Calculated properties

HgCd2Mg3Te6 (Cm, no. 8), uniaxially strained by -1.5% along [100] by HSE06 hybrid DFT → V/N 34 Å^3/atom
Ni5Pr (P6/mmm, no. 191), +2.4% equibiaxial strain in (0001) by CHGNet 0.3.0 (machine-learned potential) → V/N 14 Å^3/atom; vs expt.: unstrained Ni5Pr (P6/mmm): volume = 14.17 Å³/atom (diffraction)
indium (P6_3/mmc, no. 194) by r2SCAN meta-GGA → V/N 26 Å^3/atom; vs expt.: In (I4/mmm): volume = 26.14 Å³/atom (diffraction)
BiScS3 (R3c, no. 161), +2% equibiaxial strain in (0001) by DFT (PBEsol) → V/N 24 Å^3/atom